Calculated properties

At the DFT (PBEsol) level, body-centered cubic Tl shows an elastic constant C44 of 12.99 GPa and a Poisson's ratio (Hill) of 0.404. In the lab, it shows a C44 of 12 GPa (at 523 K, by inelastic neutron scattering). In the lab, Tl (α-Tl, hcp, P63/mmc) shows a Poisson's ratio of 0.45.

According to PET-OMAD-S (machine-learned potential), Hf5C3P2 (R-3m, #166) has an elastic constant C44 of 171.6 GPa, a Poisson's ratio (Hill) of 0.215, a polycrystalline longitudinal sound velocity of 5.696 km s⁻¹, a transverse sound velocity vt of the polycrystalline aggregate of 3.432 km s⁻¹ and a Debye temperature from elastic wave velocities of 465.9 K.